Relaxed structures from a DFT study of interstitial Mo in WS2 (P63/mmc)

They can include metastable forms and reference structures, such as a clean host or a free molecule. Learned potentials proposed many of the starting structures, and made any amorphous part.

A periodic cell (MoS76W38, charge -3, atomic moments summing to 0.8 μB), relaxed in r2SCAN+rVV10:
115
Lattice="-11.0967 -8.2372 0 -12.6819 5.4914 0 -6.341 0 -12.4942" pbc="T T T"
Mo -26.955 -0.91 -12.042
S -15.909 -7.349 -10.883
S -23.793 -4.567 -10.856
S -20.604 -4.574 -10.869
S -14.269 -4.516 -10.876
S -25.319 -1.854 -10.878
S -22.205 -1.82 -10.856
S -19.017 -1.835 -10.874
S -15.854 -1.843 -10.853
S -12.683 -1.843 -10.855
S -9.514 -1.831 -10.868
S -20.618 0.918 -10.875
S -17.436 0.926 -10.874
S -14.271 0.92 -10.868
S -11.097 0.917 -10.88
S -7.914 0.926 -10.854
S -19.011 3.671 -10.854
S -17.412 -4.59 -10.847
S -23.807 0.904 -10.849
S -15.855 3.693 -10.849
W -17.451 -6.395 -9.253
W -25.369 -3.672 -9.257
W -22.192 -3.66 -9.306
W -19.016 -3.662 -9.306
W -15.868 -3.654 -9.253
W -12.671 -3.652 -9.256
W -23.769 -0.905 -9.258
W -20.603 -0.916 -9.31
W -17.437 -0.905 -9.308
W -14.268 -0.91 -9.303
W -11.1 -0.907 -9.307
W -7.929 -0.914 -9.303
W -22.201 1.829 -9.306
W -19.03 1.831 -9.308
W -15.854 1.841 -9.306
W -12.678 1.831 -9.308
W -9.517 1.829 -9.307
W -17.437 4.565 -9.256
W -14.267 -6.406 -9.2
S -20.605 -4.577 -7.752
S -19.018 -1.828 -7.752
S -20.612 0.914 -7.752
S -17.441 0.923 -7.752
S -15.868 -7.328 -7.694
S -17.459 -4.562 -7.707
S -14.268 -4.557 -7.694
S -11.078 -4.564 -7.711
S -25.348 -1.839 -7.696
S -22.169 -1.842 -7.734
S -15.854 -1.799 -7.73
S -12.682 -1.8 -7.728
S -9.518 -1.83 -7.749
S -14.268 0.924 -7.749
S -11.098 0.918 -7.747
S -7.952 0.905 -7.728
S -19.048 3.649 -7.73
S -15.853 3.64 -7.708
S -12.661 3.649 -7.733
S -11.144 -6.393 -4.76
S -22.204 -3.712 -4.761
S -19.009 -3.713 -4.761
S -9.546 -3.625 -4.761
S -20.606 -0.916 -4.802
S -17.387 -0.902 -4.762
S -18.984 1.867 -4.763
S -17.431 -6.421 -4.685
S -14.279 -6.406 -4.686
S -15.845 -3.666 -4.693
S -12.693 -3.652 -4.69
S -14.252 -0.913 -4.685
S -11.104 -0.907 -4.685
S -7.925 -0.909 -4.692
S -4.745 -0.905 -4.685
S -15.835 1.836 -4.691
S -12.684 1.817 -4.685
S -9.513 1.813 -4.691
S -14.272 4.571 -4.692
W -7.923 -4.533 -3.263
W -22.229 -1.854 -3.262
W -18.983 -1.854 -3.263
W -20.607 -4.562 -3.17
W -11.081 -4.585 -3.17
W -17.451 0.907 -3.171
W -12.68 -7.314 -3.145
W -17.444 -4.579 -3.145
W -14.266 -4.581 -3.124
W -15.853 -1.823 -3.145
W -12.678 -1.829 -3.118
W -9.516 -1.838 -3.143
W -6.334 -1.837 -3.145
W -14.265 0.91 -3.119
W -11.098 0.915 -3.118
W -7.923 0.914 -3.124
W -4.752 0.915 -3.116
W -15.852 3.661 -3.124
W -12.672 3.658 -3.144
S -20.603 -0.917 -1.758
S -14.253 -6.408 -1.558
S -11.046 -6.422 -1.615
S -15.863 -3.654 -1.573
S -12.656 -3.678 -1.574
S -9.473 -3.699 -1.615
S -6.376 -3.697 -1.615
S -22.179 -3.613 -1.615
S -19.033 -3.614 -1.616
S -17.484 -0.93 -1.616
S -14.277 -0.922 -1.559
S -11.085 -0.923 -1.558
S -7.926 -0.93 -1.572
S -4.761 -0.926 -1.56
S -15.877 1.816 -1.574
S -12.68 1.841 -1.558
S -6.344 1.84 -1.56
S -9.509 1.858 -1.574
S -14.253 4.582 -1.572

A periodic cell (MoS76W38, charge -1, atomic moments summing to 0.8 μB), relaxed in r2SCAN+rVV10:
115
Lattice="-11.0967 -8.2372 0 -12.6819 5.4914 0 -6.341 0 -12.4942" pbc="T T T"
Mo -27.021 -0.935 -12.079
S -23.789 -4.563 -10.896
S -20.599 -4.575 -10.905
S -17.407 -4.601 -10.867
S -22.204 -1.822 -10.892
S -19.012 -1.836 -10.91
S -15.845 -1.84 -10.896
S -12.678 -1.844 -10.889
S -9.51 -1.834 -10.898
S -23.799 0.905 -10.868
S -20.613 0.914 -10.904
S -17.434 0.926 -10.907
S -14.267 0.921 -10.907
S -11.094 0.916 -10.914
S -7.923 0.913 -10.888
S -19.021 3.662 -10.883
S -15.862 3.694 -10.866
S -15.931 -7.377 -10.849
S -14.245 -4.574 -10.832
S -25.371 -1.81 -10.836
W -17.467 -6.423 -9.284
W -25.357 -3.669 -9.298
W -22.186 -3.662 -9.342
W -19.011 -3.663 -9.342
W -15.849 -3.645 -9.298
W -12.662 -3.643 -9.281
W -23.759 -0.908 -9.288
W -20.599 -0.92 -9.346
W -17.43 -0.909 -9.348
W -14.263 -0.907 -9.34
W -11.097 -0.908 -9.342
W -7.933 -0.919 -9.327
W -22.195 1.827 -9.334
W -19.027 1.827 -9.339
W -15.85 1.838 -9.34
W -12.677 1.834 -9.349
W -9.514 1.828 -9.343
W -17.462 4.551 -9.276
W -14.276 -6.408 -9.172
S -20.601 -4.577 -7.788
S -22.157 -1.847 -7.767
S -19.01 -1.829 -7.79
S -15.849 -1.796 -7.769
S -12.677 -1.789 -7.76
S -9.521 -1.832 -7.778
S -20.606 0.906 -7.783
S -17.435 0.916 -7.787
S -14.261 0.924 -7.787
S -11.099 0.921 -7.786
S -7.966 0.901 -7.751
S -12.655 3.646 -7.771
S -15.892 -7.346 -7.7
S -17.448 -4.562 -7.749
S -11.071 -4.566 -7.737
S -14.263 -4.531 -7.708
S -25.325 -1.852 -7.713
S -19.058 3.633 -7.748
S -15.844 3.638 -7.743
S -11.144 -6.394 -4.773
S -22.208 -3.71 -4.775
S -19.011 -3.714 -4.777
S -9.55 -3.623 -4.776
S -20.605 -0.916 -4.823
S -17.386 -0.902 -4.78
S -18.985 1.867 -4.781
S -17.435 -6.422 -4.704
S -14.28 -6.407 -4.704
S -15.846 -3.668 -4.713
S -12.697 -3.65 -4.71
S -14.254 -0.912 -4.705
S -11.108 -0.905 -4.704
S -7.929 -0.907 -4.713
S -4.747 -0.906 -4.705
S -15.835 1.838 -4.712
S -12.687 1.818 -4.703
S -9.517 1.811 -4.712
S -14.275 4.57 -4.711
W -7.924 -4.533 -3.284
W -18.983 -1.852 -3.282
W -22.223 -1.85 -3.278
W -12.682 -7.32 -3.162
W -20.61 -4.57 -3.19
W -17.442 -4.582 -3.165
W -11.09 -4.581 -3.19
W -15.851 -1.827 -3.166
W -9.518 -1.831 -3.163
W -6.338 -1.833 -3.167
W -17.445 0.911 -3.191
W -12.679 3.658 -3.161
W -14.268 -4.579 -3.145
W -12.681 -1.829 -3.139
W -14.268 0.912 -3.139
W -11.101 0.916 -3.138
W -7.927 0.914 -3.145
W -4.757 0.913 -3.137
W -15.854 3.66 -3.144
S -20.589 -0.907 -1.806
S -14.257 -6.409 -1.582
S -11.052 -6.419 -1.639
S -15.863 -3.656 -1.595
S -12.661 -3.676 -1.595
S -9.48 -3.691 -1.642
S -6.373 -3.69 -1.643
S -22.181 -3.618 -1.639
S -19.032 -3.621 -1.642
S -17.476 -0.928 -1.643
S -14.279 -0.922 -1.581
S -11.089 -0.921 -1.58
S -7.928 -0.927 -1.594
S -4.764 -0.926 -1.582
S -15.878 1.817 -1.594
S -12.684 1.84 -1.579
S -6.347 1.839 -1.582
S -9.512 1.856 -1.595
S -14.259 4.58 -1.592

A periodic cell (MoS76W38, charge +1, atomic moments summing to 2.7 μB), relaxed in r2SCAN+rVV10:
115
Lattice="-11.0967 -8.2372 0 -12.6819 5.4914 0 -6.341 0 -12.4942" pbc="T T T"
S -23.782 -4.586 -10.902
S -20.615 -4.59 -10.893
S -17.437 -4.606 -10.9
S -14.261 -4.589 -10.92
S -19.016 -1.853 -10.914
S -15.846 -1.851 -10.919
S -25.356 -1.845 -10.906
S -22.189 -1.845 -10.918
S -12.669 -1.833 -10.919
S -9.493 -1.826 -10.902
S -23.765 0.907 -10.921
S -20.599 0.905 -10.917
S -17.43 0.899 -10.905
S -14.269 0.908 -10.909
S -11.099 0.917 -10.894
S -7.966 0.929 -10.861
S -15.856 3.653 -10.879
S -15.862 -7.383 -10.832
S -18.982 3.68 -10.838
W -15.845 -3.679 -9.353
W -12.674 -3.669 -9.364
W -23.769 -0.925 -9.357
W -20.605 -0.928 -9.359
W -17.43 -0.935 -9.355
W -14.262 -0.93 -9.358
W -22.183 1.822 -9.355
W -17.45 -6.406 -9.3
W -14.245 -6.403 -9.342
W -25.36 -3.674 -9.333
W -22.194 -3.664 -9.344
W -19.021 -3.676 -9.341
W -11.092 -0.922 -9.344
W -7.939 -0.921 -9.303
W -19.023 1.796 -9.339
W -15.847 1.815 -9.334
W -12.69 1.819 -9.34
W -9.543 1.839 -9.297
W -17.399 4.54 -9.248
S -15.832 -7.31 -7.75
S -20.615 -4.56 -7.764
S -17.431 -4.571 -7.77
S -14.248 -4.577 -7.792
S -11.09 -4.583 -7.802
S -25.347 -1.83 -7.783
S -22.188 -1.831 -7.792
S -19.019 -1.838 -7.794
S -15.844 -1.847 -7.796
S -12.68 -1.845 -7.797
S -9.521 -1.85 -7.773
S -20.607 0.892 -7.789
S -17.435 0.885 -7.782
S -14.266 0.888 -7.784
S -11.122 0.901 -7.765
S -12.675 3.652 -7.779
S -7.943 0.915 -7.746
S -19.031 3.623 -7.747
S -15.809 3.623 -7.738
S -14.311 -6.369 -4.756
S -17.445 -6.398 -4.715
S -11.088 -6.369 -4.747
S -22.176 -3.661 -4.748
S -18.998 -3.647 -4.729
S -15.853 -3.634 -4.71
S -12.685 -3.63 -4.712
S -9.513 -3.638 -4.705
S -20.599 -0.896 -4.721
S -17.44 -0.9 -4.697
S -14.276 -0.899 -4.698
S -11.101 -0.908 -4.7
S -7.932 -0.915 -4.702
S -4.773 -0.915 -4.711
S -19.03 1.837 -4.692
S -15.871 1.831 -4.702
S -12.689 1.825 -4.724
S -9.505 1.815 -4.73
S -14.288 4.565 -4.744
W -12.721 -7.286 -3.246
W -20.577 -4.584 -3.197
W -17.43 -4.565 -3.154
W -14.273 -4.561 -3.16
W -11.097 -4.542 -3.155
W -22.181 -1.825 -3.191
W -19.027 -1.824 -3.15
W -11.098 0.93 -3.153
W -7.925 0.919 -3.151
W -4.759 0.929 -3.161
W -15.874 3.657 -3.152
W -12.67 3.66 -3.194
W -7.937 -4.568 -3.139
W -15.857 -1.815 -3.136
W -12.69 -1.811 -3.139
W -9.515 -1.818 -3.135
W -6.35 -1.821 -3.137
W -17.446 0.923 -3.13
W -14.274 0.933 -3.141
S -11.138 -6.426 -1.656
S -14.257 4.638 -1.662
S -14.263 -6.398 -1.615
S -22.153 -3.674 -1.633
S -19.021 -3.663 -1.6
S -15.85 -3.654 -1.585
S -9.52 -3.65 -1.577
S -6.355 -3.653 -1.573
S -12.69 -3.645 -1.589
S -20.627 -0.919 -1.592
S -17.451 -0.913 -1.575
S -14.273 -0.895 -1.575
S -11.104 -0.892 -1.58
S -7.931 -0.901 -1.576
S -4.763 -0.901 -1.588
S -15.858 1.843 -1.574
S -9.505 1.844 -1.601
S -6.338 1.84 -1.592
S -12.682 1.86 -1.594
Mo -0.001 -0.001 0

A periodic cell (MoS76W38, charge +3, atomic moments summing to 2.7 μB), relaxed in r2SCAN+rVV10:
115
Lattice="-11.0967 -8.2372 0 -12.6819 5.4914 0 -6.341 0 -12.4942" pbc="T T T"
Mo -6.341 0 -12.493
S -15.848 -7.319 -10.867
S -23.786 -4.571 -10.916
S -20.617 -4.563 -10.915
S -17.435 -4.576 -10.901
S -14.253 -4.562 -10.914
S -25.348 -1.827 -10.915
S -22.191 -1.829 -10.919
S -19.02 -1.84 -10.915
S -15.846 -1.838 -10.914
S -12.677 -1.821 -10.914
S -9.511 -1.828 -10.902
S -23.77 0.921 -10.916
S -20.612 0.901 -10.915
S -17.431 0.897 -10.913
S -14.276 0.916 -10.914
S -11.115 0.921 -10.914
S -7.93 0.917 -10.867
S -19.022 3.656 -10.867
S -15.853 3.66 -10.901
W -22.198 -3.656 -9.356
W -12.673 -3.653 -9.356
W -23.771 -0.913 -9.357
W -20.608 -0.922 -9.356
W -17.433 -0.926 -9.354
W -14.266 -0.915 -9.354
W -12.692 1.834 -9.355
W -9.541 1.848 -9.35
W -17.437 -6.386 -9.309
W -14.236 -6.388 -9.349
W -25.365 -3.656 -9.349
W -19.026 -3.665 -9.348
W -15.845 -3.663 -9.348
W -11.097 -0.909 -9.348
W -7.944 -0.926 -9.31
W -22.188 1.829 -9.349
W -19.022 1.795 -9.349
W -15.857 1.826 -9.347
W -17.419 4.565 -9.31
S -15.829 -7.309 -7.774
S -20.621 -4.571 -7.788
S -17.435 -4.561 -7.772
S -14.249 -4.569 -7.787
S -11.091 -4.574 -7.793
S -25.351 -1.82 -7.788
S -22.192 -1.829 -7.793
S -19.022 -1.834 -7.792
S -15.846 -1.832 -7.791
S -12.681 -1.825 -7.791
S -9.524 -1.836 -7.773
S -20.604 0.902 -7.787
S -17.439 0.899 -7.786
S -14.27 0.913 -7.791
S -11.108 0.927 -7.788
S -7.948 0.928 -7.775
S -19.022 3.636 -7.774
S -15.839 3.653 -7.772
S -12.683 3.665 -7.792
S -17.437 -6.411 -4.7
S -14.281 -6.399 -4.719
S -11.098 -6.382 -4.718
S -22.172 -3.674 -4.717
S -19.012 -3.673 -4.704
S -15.85 -3.659 -4.701
S -12.681 -3.645 -4.705
S -9.516 -3.648 -4.704
S -20.596 -0.91 -4.719
S -17.439 -0.921 -4.7
S -14.273 -0.914 -4.701
S -11.098 -0.912 -4.7
S -7.928 -0.917 -4.698
S -4.769 -0.926 -4.704
S -19.029 1.828 -4.699
S -15.871 1.823 -4.704
S -12.685 1.815 -4.72
S -9.499 1.825 -4.703
S -14.291 4.563 -4.717
W -12.701 -7.311 -3.182
W -22.176 -1.82 -3.182
W -12.683 3.639 -3.182
W -20.579 -4.594 -3.141
W -17.428 -4.58 -3.137
W -14.263 -4.572 -3.144
W -7.932 -4.576 -3.142
W -11.098 -4.541 -3.143
W -19.023 -1.838 -3.144
W -15.854 -1.831 -3.138
W -12.687 -1.82 -3.138
W -9.512 -1.824 -3.136
W -6.349 -1.833 -3.135
W -17.447 0.906 -3.136
W -14.275 0.917 -3.144
W -11.094 0.919 -3.143
W -7.922 0.91 -3.135
W -4.755 0.91 -3.143
W -15.884 3.642 -3.142
S -14.267 -6.406 -1.591
S -11.098 -6.402 -1.625
S -22.19 -3.663 -1.625
S -19.005 -3.667 -1.578
S -15.844 -3.662 -1.578
S -6.351 -3.667 -1.576
S -12.689 -3.643 -1.579
S -9.508 -3.647 -1.577
S -20.609 -0.918 -1.59
S -17.443 -0.925 -1.577
S -14.274 -0.908 -1.578
S -11.1 -0.906 -1.577
S -7.929 -0.917 -1.573
S -4.772 -0.92 -1.577
S -15.867 1.815 -1.578
S -12.685 1.83 -1.591
S -9.503 1.817 -1.576
S -6.334 1.825 -1.576
S -14.272 4.573 -1.625

A periodic cell (MoS76W38, charge +2, atomic moments summing to 3.6 μB), relaxed in r2SCAN+rVV10:
115
Lattice="-11.0967 -8.2372 0 -12.6819 5.4914 0 -6.341 0 -12.4942" pbc="T T T"
Mo -19.021 -0.009 -12.489
S -15.842 -7.322 -10.915
S -23.766 -4.558 -10.91
S -20.609 -4.575 -10.917
S -17.427 -4.579 -10.917
S -14.27 -4.561 -10.913
S -25.352 -1.811 -10.911
S -22.187 -1.807 -10.897
S -15.849 -1.81 -10.896
S -12.685 -1.813 -10.906
S -9.517 -1.815 -10.898
S -23.786 0.937 -10.896
S -14.253 0.937 -10.898
S -11.094 0.926 -10.915
S -7.92 0.914 -10.915
S -20.64 0.962 -10.852
S -17.409 0.956 -10.855
S -19.017 3.665 -10.894
S -15.835 3.679 -10.9
S -19.02 -1.813 -10.846
W -17.429 -6.403 -9.358
W -14.264 -6.395 -9.354
W -9.507 1.837 -9.357
W -19.018 -3.684 -9.349
W -15.854 -3.651 -9.349
W -25.351 -3.639 -9.348
W -22.182 -3.646 -9.348
W -12.692 -3.646 -9.345
W -23.777 -0.896 -9.34
W -20.627 -0.898 -9.304
W -17.412 -0.901 -9.304
W -14.262 -0.897 -9.339
W -11.098 -0.896 -9.345
W -7.925 -0.906 -9.341
W -12.667 1.847 -9.347
W -22.225 1.864 -9.31
W -19.021 1.861 -9.302
W -15.815 1.863 -9.317
W -17.427 4.586 -9.342
S -15.845 -7.308 -7.791
S -20.599 -4.576 -7.789
S -17.435 -4.58 -7.79
S -14.273 -4.568 -7.79
S -11.12 -4.56 -7.77
S -25.362 -1.811 -7.787
S -22.201 -1.823 -7.768
S -19.018 -1.841 -7.775
S -15.836 -1.828 -7.769
S -12.68 -1.816 -7.783
S -9.521 -1.798 -7.769
S -20.624 0.942 -7.752
S -17.414 0.941 -7.756
S -14.238 0.932 -7.77
S -11.086 0.933 -7.788
S -7.919 0.929 -7.793
S -19.016 3.69 -7.768
S -15.829 3.692 -7.772
S -12.668 3.679 -7.788
S -17.439 -6.425 -4.697
S -14.273 -6.419 -4.692
S -11.103 -6.419 -4.69
S -22.202 -3.661 -4.693
S -19.037 -3.679 -4.696
S -15.874 -3.691 -4.712
S -12.687 -3.685 -4.713
S -9.503 -3.691 -4.713
S -20.619 -0.932 -4.696
S -17.465 -0.931 -4.714
S -14.287 -0.939 -4.723
S -11.082 -0.939 -4.724
S -7.902 -0.93 -4.714
S -4.748 -0.922 -4.695
S -19.024 1.817 -4.701
S -15.866 1.829 -4.714
S -12.685 1.841 -4.705
S -9.505 1.823 -4.711
S -14.267 4.581 -4.693
W -15.89 -1.862 -3.166
W -12.683 -1.858 -3.175
W -9.478 -1.863 -3.171
W -14.292 0.904 -3.176
W -11.078 0.9 -3.173
W -12.689 -7.324 -3.125
W -20.618 -4.589 -3.134
W -17.449 -4.597 -3.136
W -14.277 -4.584 -3.141
W -11.097 -4.584 -3.14
W -7.924 -4.594 -3.139
W -22.197 -1.836 -3.126
W -19.037 -1.846 -3.137
W -6.33 -1.845 -3.139
W -17.441 0.899 -3.146
W -7.926 0.897 -3.143
W -4.758 0.905 -3.13
W -15.85 3.653 -3.134
W -12.686 3.684 -3.132
S -14.277 -6.405 -1.569
S -11.101 -6.404 -1.567
S -22.192 -3.66 -1.565
S -19.033 -3.678 -1.573
S -15.87 -3.678 -1.583
S -12.688 -3.665 -1.586
S -9.503 -3.676 -1.584
S -6.336 -3.678 -1.578
S -14.3 -0.952 -1.626
S -11.058 -0.959 -1.624
S -20.609 -0.925 -1.569
S -17.452 -0.935 -1.587
S -7.915 -0.937 -1.586
S -4.753 -0.929 -1.571
S -15.857 1.812 -1.586
S -12.686 1.815 -1.629
S -9.515 1.81 -1.583
S -6.351 1.812 -1.573
S -14.277 4.58 -1.565

A periodic cell (MoS36W18, charge +2, atomic moments summing to 3.4 μB), relaxed in r2SCAN+rVV10 with forces of up to 0.16 eV/Å left:
55
Lattice="9.5115 0 0 4.7557 8.2372 0 0 0 12.4942" pbc="T T T"
S 1.583 0.934 1.478
S 4.76 0.934 1.478
S 7.928 0.909 1.505
S 6.313 3.633 1.475
S 9.539 3.632 1.475
S 3.169 3.652 1.51
S 4.728 6.386 1.478
S 7.925 6.395 1.456
S 11.125 6.389 1.478
W 7.923 4.506 2.989
W 6.294 7.333 2.993
W 9.548 7.331 2.992
W 3.167 1.813 3.057
W 6.335 1.819 3.058
W 9.513 1.819 3.059
W 4.753 4.564 3.059
W 11.088 4.566 3.058
W 12.679 7.308 3.058
S 7.926 6.384 4.386
S 1.586 0.896 4.611
S 4.758 0.895 4.607
S 7.928 0.909 4.622
S 3.169 3.652 4.621
S 6.353 3.655 4.606
S 9.503 3.655 4.609
S 4.764 6.406 4.606
S 11.089 6.407 4.605
Mo 7.905 6.463 6.661
S 3.139 1.86 7.965
S 6.307 1.861 7.968
S 9.477 1.859 7.956
S 7.891 4.537 7.995
S 4.722 4.608 7.964
S 11.065 4.609 7.962
S 12.65 7.35 7.969
S 6.23 7.399 7.998
S 9.561 7.403 8.005
W 1.555 0.977 9.539
W 4.733 0.977 9.545
W 7.902 0.951 9.523
W 3.142 3.696 9.514
W 6.296 3.686 9.533
W 9.503 3.683 9.531
W 4.711 6.434 9.537
W 11.09 6.433 9.54
W 7.901 6.445 9.56
S 3.135 1.875 11.096
S 6.321 1.864 11.094
S 9.474 1.863 11.092
S 4.713 4.598 11.09
S 7.898 4.596 11.084
S 11.073 4.596 11.091
S 6.302 7.361 11.088
S 9.492 7.359 11.093
S 12.655 7.359 11.095

A periodic cell (MoS36W18, charge +3, net moment 3 μB), relaxed in HSE06:
55
Lattice="9.5115 0 0 4.7557 8.2372 0 0 0 12.4942" pbc="T T T"
Mo 0.003 0.003 0.047
S 6.352 3.668 1.65
S 1.583 0.913 1.697
S 4.761 0.915 1.66
S 7.935 0.914 1.691
S 3.172 3.666 1.658
S 9.517 3.669 1.673
S 4.759 6.417 1.692
S 7.935 6.408 1.675
S 11.099 6.409 1.677
W 3.187 1.84 3.204
W 6.326 1.842 3.202
W 9.508 1.847 3.242
W 4.759 4.554 3.202
W 7.923 4.572 3.216
W 11.099 4.572 3.218
W 6.355 7.308 3.244
W 9.511 7.324 3.219
W 12.667 7.312 3.245
S 1.606 0.928 4.766
S 4.763 0.931 4.762
S 7.914 0.928 4.77
S 3.187 3.659 4.763
S 6.335 3.658 4.763
S 9.515 3.673 4.776
S 4.76 6.388 4.77
S 7.94 6.402 4.777
S 11.092 6.404 4.778
S 3.18 1.836 7.811
S 6.332 1.837 7.812
S 9.511 1.852 7.819
S 4.756 4.567 7.814
S 7.936 4.582 7.826
S 11.085 4.58 7.826
S 6.357 7.311 7.819
S 9.509 7.309 7.826
S 12.666 7.312 7.822
W 1.605 0.928 9.344
W 7.917 0.931 9.345
W 4.763 6.393 9.347
W 4.76 0.916 9.37
W 3.172 3.667 9.371
W 6.348 3.667 9.373
W 9.512 3.686 9.387
W 7.945 6.398 9.386
W 11.085 6.4 9.385
S 3.172 1.831 10.912
S 6.337 1.832 10.914
S 9.512 1.823 10.896
S 4.755 4.571 10.915
S 7.919 4.572 10.939
S 11.1 4.574 10.931
S 6.336 7.325 10.898
S 9.511 7.325 10.929
S 12.688 7.327 10.893

A periodic cell (MoS36W18, charge +2, net moment 4 μB), relaxed in HSE06:
55
Lattice="9.5115 0 0 4.7557 8.2372 0 0 0 12.4942" pbc="T T T"
S 4.75 0.922 1.645
S 3.168 3.658 1.641
S 6.341 3.663 1.626
S 9.512 3.663 1.64
S 7.927 6.412 1.641
S 11.09 6.407 1.643
S 1.625 0.944 1.673
S 7.921 0.927 1.665
S 4.758 6.414 1.666
W 3.188 1.843 3.211
W 6.323 1.84 3.186
W 9.513 1.84 3.207
W 4.753 4.558 3.179
W 7.917 4.573 3.182
W 11.092 4.573 3.188
W 6.351 7.324 3.208
W 9.505 7.322 3.189
W 12.661 7.315 3.207
S 1.596 0.925 4.749
S 4.767 0.919 4.747
S 7.917 0.924 4.738
S 3.177 3.675 4.744
S 6.334 3.663 4.734
S 9.507 3.67 4.737
S 4.756 6.399 4.734
S 7.93 6.402 4.739
S 11.088 6.404 4.742
S 3.179 1.833 7.746
S 6.337 1.835 7.749
S 11.09 4.562 7.743
S 6.349 7.313 7.75
S 9.5 7.319 7.741
S 12.671 7.312 7.738
S 9.511 1.838 7.754
S 4.76 4.567 7.75
S 7.933 4.574 7.753
W 1.605 0.922 9.28
W 4.761 0.915 9.298
W 7.915 0.914 9.28
W 3.175 3.664 9.3
W 6.35 3.665 9.306
W 9.514 3.679 9.308
W 4.753 6.397 9.28
W 7.944 6.397 9.302
W 11.079 6.394 9.277
S 3.176 1.83 10.845
S 6.34 1.825 10.847
S 9.509 1.823 10.822
S 4.755 4.574 10.848
S 11.098 4.579 10.847
S 6.346 7.31 10.823
S 9.516 7.316 10.843
S 12.642 7.293 10.815
S 7.926 4.574 10.861
Mo -0.001 -0.001 12.491

A periodic cell (MoS36W18, charge +1, net moment 3 μB), relaxed in HSE06:
55
Lattice="9.5115 0 0 4.7557 8.2372 0 0 0 12.4942" pbc="T T T"
S 4.755 0.887 1.645
S 3.166 3.626 1.623
S 6.344 3.628 1.632
S 9.511 3.616 1.636
S 11.098 6.378 1.639
S 1.583 0.84 1.679
S 7.909 0.898 1.66
S 4.793 6.427 1.679
S 7.925 6.376 1.654
W 3.169 1.804 3.186
W 6.321 1.805 3.203
W 9.504 1.796 3.208
W 4.747 4.532 3.166
W 7.925 4.537 3.188
W 11.094 4.536 3.176
W 9.508 7.285 3.192
W 12.666 7.29 3.207
W 6.369 7.271 3.258
S 4.749 0.892 4.74
S 7.914 0.889 4.747
S 3.175 3.634 4.725
S 6.329 3.638 4.733
S 9.517 3.63 4.734
S 4.744 6.355 4.745
S 11.094 6.366 4.736
S 1.598 0.899 4.757
S 7.961 6.352 4.762
S 3.173 1.835 7.744
S 6.306 1.849 7.718
S 9.523 1.845 7.735
S 4.75 4.571 7.747
S 7.938 4.563 7.747
S 6.353 7.312 7.733
S 9.517 7.309 7.74
S 12.669 7.302 7.723
S 11.091 4.566 7.755
W 7.898 0.929 9.223
W 1.601 0.911 9.274
W 4.758 0.916 9.288
W 3.173 3.664 9.304
W 6.341 3.663 9.293
W 9.52 3.669 9.314
W 4.763 6.405 9.273
W 7.946 6.395 9.278
W 11.097 6.397 9.294
S 3.168 1.823 10.841
S 6.342 1.825 10.826
S 9.473 1.773 10.801
S 4.756 4.585 10.844
S 7.923 4.573 10.848
S 6.358 7.303 10.821
S 9.512 7.314 10.836
S 12.683 7.361 10.801
S 11.1 4.575 10.857
Mo 4.755 8.217 12.487

A periodic cell (MoS36W18, charge +1, net moment 5 μB), relaxed in HSE06:
55
Lattice="9.5115 0 0 4.7557 8.2372 0 0 0 12.4942" pbc="T T T"
S 9.512 3.629 1.644
S 7.927 6.375 1.646
S 11.097 6.376 1.643
S 1.618 0.899 1.675
S 4.758 0.893 1.66
S 7.894 0.907 1.675
S 3.18 3.626 1.658
S 6.337 3.628 1.658
S 4.761 6.336 1.669
W 3.182 1.803 3.222
W 6.32 1.807 3.225
W 9.508 1.804 3.208
W 4.753 4.52 3.225
W 7.923 4.54 3.196
W 11.094 4.539 3.193
W 6.346 7.279 3.208
W 9.508 7.288 3.195
W 12.67 7.279 3.205
S 9.514 3.633 4.744
S 7.934 6.371 4.745
S 11.094 6.371 4.741
S 1.587 0.884 4.752
S 4.755 0.879 4.762
S 7.924 0.883 4.75
S 3.166 3.631 4.761
S 6.352 3.636 4.766
S 4.754 6.372 4.752
S 3.172 1.83 7.739
S 6.333 1.829 7.735
S 9.512 1.829 7.729
S 4.753 4.567 7.736
S 7.915 4.565 7.715
S 11.101 4.57 7.72
S 6.342 7.318 7.73
S 9.512 7.322 7.718
S 12.68 7.317 7.729
W 1.597 0.922 9.275
W 4.758 0.912 9.285
W 7.921 0.921 9.272
W 3.173 3.662 9.288
W 6.344 3.661 9.284
W 9.513 3.68 9.255
W 4.759 6.397 9.272
W 7.947 6.394 9.255
W 11.085 6.398 9.259
S 3.17 1.825 10.837
S 6.339 1.825 10.835
S 9.506 1.865 10.812
S 4.755 4.572 10.836
S 7.929 4.573 10.822
S 11.086 4.574 10.822
S 6.373 7.294 10.806
S 9.508 7.308 10.82
S 12.648 7.301 10.806
Mo 4.755 8.218 12.487

A periodic cell (MoS36W18, net moment 2 μB), relaxed in HSE06:
55
Lattice="9.5115 0 0 4.7557 8.2372 0 0 0 12.4942" pbc="T T T"
Mo 3.156 1.824 0.426
S 1.553 0.9 1.722
S 4.767 0.917 1.72
S 7.927 0.927 1.683
S 3.176 3.672 1.717
S 6.333 3.659 1.682
S 9.529 3.66 1.689
S 4.763 6.403 1.682
S 7.931 6.423 1.688
S 11.1 6.408 1.678
W 6.346 1.831 3.239
W 9.492 1.829 3.248
W 4.756 4.579 3.239
W 7.923 4.573 3.217
W 11.091 4.588 3.246
W 6.33 7.304 3.246
W 9.519 7.307 3.244
W 12.679 7.32 3.222
W 3.163 1.822 3.334
S 1.555 0.898 4.81
S 4.784 0.9 4.805
S 7.921 0.903 4.785
S 3.171 3.69 4.806
S 6.357 3.671 4.779
S 9.502 3.671 4.78
S 4.742 6.409 4.784
S 7.931 6.396 4.779
S 11.114 6.417 4.784
S 3.171 1.83 7.682
S 6.371 1.844 7.704
S 9.487 1.839 7.71
S 4.784 4.591 7.706
S 7.927 4.576 7.737
S 11.068 4.59 7.705
S 6.334 7.295 7.708
S 9.513 7.289 7.703
S 12.68 7.32 7.737
W 1.565 0.903 9.214
W 4.791 0.898 9.204
W 3.174 3.701 9.207
W 7.93 0.924 9.276
W 6.344 3.662 9.273
W 9.52 3.66 9.274
W 4.765 6.406 9.275
W 7.929 6.417 9.272
W 11.092 6.404 9.272
S 3.181 1.835 10.669
S 6.318 1.817 10.809
S 9.53 1.818 10.813
S 4.737 4.562 10.81
S 7.926 4.577 10.822
S 11.113 4.563 10.81
S 6.339 7.341 10.812
S 9.509 7.342 10.809
S 12.678 7.319 10.822
